First-principles data

We ran Stillinger-Weber (force field) on Cd3ZnS3Se (Ima2) and found that its mean atomic volume is 24.3 Å^3/atom.
When IrPd (R-3m) (under biaxial strain of -2.4% in the (0001) plane) is calculated with r²SCAN, the D(E) averaged from about 0.2 eV below to about 0.2 eV above E$_F$ is 1.258 states/eV per atom, the avg. Fermi velocity v$_F$ is 4.002 10⁵ m/s, the strain-induced change in total energy is 31.62 meV atom⁻¹ and the mean in-plane normal stress in the tension-positive convention is -15.05 GPa.
We ran PW91 on Pt$_2$CoRuSi$_8$ (P4mm) and found that its D(E) averaged from about 0.4 eV below to about 0.4 eV above E$_F$ is 0.293 states/eV per atom.
We ran revPBE+D3(BJ) on CsNaCl2 (Cmcm) and found that its formation energy from the elements is -2.07 eV atom⁻¹.
When SnGaAg$_6$ (Pmm2) (under biaxial strain of -1.5% in the (001) plane) is calculated with LDA, the D(E) averaged from about 0.2 eV below to about 0.2 eV above E$_F$ is 0.253 states/eV per atom.
When Nb$_2$Ta$_2$CN$_3$ (P-6m2) (under biaxial strain of +0.8% in the (0001) plane) is calculated with PBE (remark: doubtful), the D(E) averaged from about 0.2 eV below to about 0.2 eV above E$_F$ is 0.389 states/eV per atom and the strain-induced change in total energy is 1.807 meV atom⁻¹.
When Pd3Ni3GeSi2 (P-6) is calculated with r²SCAN, the mean atomic volume is 12.8 Å^3/atom.
We ran AM05 on GaBO$_2$S (Ima2) and found that its electron effective mass is 0.36 m0.
We ran PBEsol on Ti$_2$ZrBa$_3$O$_9$ (P4/mmm) ([110]–[001] shear strain: +1.5%) and found that its electron effective mass is 0.63 m0.
We ran PBEsol on Al$_2$YTiO$_6$ (P4/mmm) and found that its net spin moment is 0.10 μ_B/atom.
When Heusler TiNi2Ga (Fm-3m) is calculated with LAK, the mean atomic volume is 13.0 Å^3/atom. When it is measured, the volume is 12.71 Å³/atom (diffraction).
We ran optB88-vdW on NiBaF$_4$ (Cmc2$_1$) and found that its maximum spin magnetic moment on a single atom is 1.689 μB. In the lab, it shows an ordered moment of 2 μB (for Ni, approximate, moments along b).